Calculated properties

With r2SCAN0, we obtain for TaGaF6 [Fm-3m, #225] an average volume per atom of 23.4 Å³/atom.

With DFT-PBE, we obtain for Rh3Ni2Ca [P6/mmm, #191] a crystallographic density D_x of 8.11 g/cm3, a cohesive energy per atom of 4.90 eV per atom and a D(E_F) of 1.17 per eV per atom.

Calculations on Rb4Ru3Cl12 [R-3m] with r2SCAN+rVV10 yield an average volume per atom of 25.1 Å³/atom.

With DFT-r2SCAN, we obtain for Ba4Rb2S5 [P-3m1, #164] (ISPIN = 1) a computed direct band gap of 2.90 eV.

With DFT-PBE, we obtain for MoCu2O4 [I4_1/amd, #141] a magnetization M of 0.00 μB/atom.

Calculations on Mn2GeO6 [P4_2/mnm, #136] with r2SCAN+U yield a degree of spin polarisation of a current flowing in the best direction of 0.0 %, a max. AM spin splitting of 0.00 eV, an average altermagnetic spin splitting of 0.000 eV and an altermagnetic (AM) stabilisation energy ΔE = min(E_non-AM) − min(E_AM) of -3.7 meV per magnetic atom.

Experimentally, RuSb2 (Pnnm) has a density of 9.063 g/cm³ (loellingite, 298 K). Calculations on marcasite-type RuSb2 [Pnnm] with optB86b-vdW yield a crystallographic density D_x of 8.87 g/cm3 and a decomposition energy ΔE_d (compound minus competing phases) of -139 meV per atom.

With r2SCAN+U, we obtain for CrAgRbF6 [F-43m, #216] a crystallographic density D_x of 3.94 g/cm3.

Calculations on Ni7B8 [Immm, #71] with DFT-PBE yield a magnetization M of 0.00 μB/atom.

Measurements on Ag3AsSe3 (R3c) find a formation enthalpy of -101.8 kJ/mol (powder, 298 K, EMF with solid electrolyte). Calculations on Ag3AsSe3 [R3c, #161] with DFT-r2SCAN yield a ΔH_f of -0.14 eV per atom.

With DFT-r2SCAN, we obtain for Ni2YGe2 [I4/mmm, #139] a magnetization M of 0.00 μB/atom.

With DD-r2SCANH with spin-orbit coupling, we obtain for RbLiWO4 [Cc] a computed E_gap of 8.59 eV.

Calculations on Ga3Co4Ge2 [R-3m, #166] with the learned potential PET-OMATPES, at its own relaxed structure and not DFT's yield a MLIP-relaxed volume of 12.59 Å³/atom, a formation energy from a machine learning potential at its own optimized geometries of -0.127 eV per atom and a formation energy with respect to competing phases, with relaxations and energies from the same ML interatomic potential of 44 meV per atom.

As measured, SnCdLi2S4 (Pmn21) has a band gap of 3.26 eV (powder, diffuse reflectance). With DFT-HSE06, we obtain for SnCdLi2S4 [Pmn2_1, #31] a computed direct band gap of 3.07 eV.

With DFT-r2SCAN, we obtain for K4Na2TeO6 [P21/c] a crystallographic density D_x of 3.54 g/cm3, a decomposition energy ΔE_d (compound minus competing phases) of -27 meV per atom and a cohesive energy per atom of 3.51 eV per atom.

With DFT-r2SCAN, we obtain for EuLaKF6 [P-6, #174] an average volume per atom of 15.2 Å³/atom.

Calculations on Mg3Bi6Te2Br8 [P-1, #2] with DFT-r2SCAN yield an average volume per atom of 32.5 Å³/atom.

Calculations on GaInCs2Te4 [I-42m, #121] with r2SCAN, harmonic yield a lowest zone-center optical phonon frequency from r2SCAN (imaginary modes shown as negative) of 41 1/cm, a largest vibrational wavenumber at the Brillouin-zone centre (r2SCAN, LO shift omitted) of 204 1/cm, a min. cell-doubling phonon freq. (r2SCAN, imaginary as negative) of 24 1/cm, a frequency of the most unstable phonon mode from r2SCAN (negative, or 0 if all modes are stable) of 0 1/cm, a maximum phonon frequency (r2SCAN) of 211 1/cm and a r²SCAN mean phonon frequency of 93 1/cm.

With DFT-PBE, we obtain for ZnCu2B2S5 [C222_1, #20] an average volume per atom of 15.4 Å³/atom.

In experiments on LaRbS2 (R-3m), the band gap is 3.84 eV (doped, band edge in photoluminescence excitation). Calculations on LaRbS2 [R-3m, #166] with DD-r2SCANH with spin-orbit coupling yield a computed E_gap of 4.22 eV.

With DFT-r2SCAN, we obtain for CoErB4 [Pbam, #55] an average volume per atom of 9.2 Å³/atom.

With r2SCAN+rVV10, we obtain for ThLaTe2Cl3 [Cmcm, #63] a crystallographic density D_x of 6.11 g/cm3, a decomposition energy ΔE_d (compound minus competing phases) of 197 meV per atom and a cohesive energy per atom of 4.84 eV per atom.

Calculations on RbMnTiO4 [P21/m] with r2SCAN+U+rVV10 yield a max. atomic moment of 3.32 Bohr magnetons, a saturation magnetisation μ_0M_s of 0.00 T and a min(E_non-FM) − E_FM of -27 meV per magnetic atom.

With DFT-PBE, we obtain for Nb2BS MAX phase a magnetization M of 0.00 μB/atom.

Calculations on GdLa2N3 [P-3m1, #164] with DFT-r2SCAN yield a crystallographic density D_x of 7.53 g/cm3, a decomposition energy ΔE_d (compound minus competing phases) of 27 meV per atom and a cohesive energy per atom of 5.95 eV per atom.

Calculations on MoNaS2 [P-1, #2] with DFT-r2SCAN yield a computed E_gap of 1.02 eV.

With DFT-r2SCAN, we obtain for CuSmP2 [I4/mmm, #139] a crystallographic density D_x of 6.51 g/cm3, a decomposition energy ΔE_d (compound minus competing phases) of 37 meV per atom and a D(E_F) of 0.19 per eV per atom.

Calculations on Ti2F7 [I4/mmm, #139] with r2SCAN+U (remark: the magnetic order is undecided) yield a max. atomic moment of 0.35 Bohr magnetons, a saturation magnetisation μ_0M_s of 0.10 T, a magnitude of the spin polarisation P at the Fermi energy of 100 % and a min(E_non-FM) − E_FM of 0.0 meV per magnetic atom.

With DFT-r2SCAN, we obtain for Bi5K3O12 [I4mm, #107] a crystallographic density D_x of 7.31 g/cm3, a cohesive energy per atom of 3.67 eV per atom and a D(E_F) of 0.084 per eV per atom.

Calculations on SrSnF6 [R-3] with r2SCAN+rVV10 yield a crystallographic density D_x of 4.12 g/cm3, a decomposition energy ΔE_d (compound minus competing phases) of 32 meV per atom and a cohesive energy per atom of 4.69 eV per atom.

Calculations on Ir2AcEr6Po2 [Imm2, #44] (element: F) with the filling of voids (a learned potential's choice of filling) yield a fluorine atoms accommodated per host formula unit of 2.

With DFT-PBE, we obtain for BaSe2 [C2/c, #15] a magnetization M of 0.00 μB/atom.